Computed values

crystal & space group & experiment & theory & bulk elastic modulus [GPa] \\
\hline
CsCl-type CoTi & - & bulk modulus 154 GPa & r2SCAN meta-GGA & 160 \\
orthorhombic GaLi$_{2}$Mg$_{2}$ & Cmcm, No. 63 & - & r2SCAN meta-GGA & 36 \\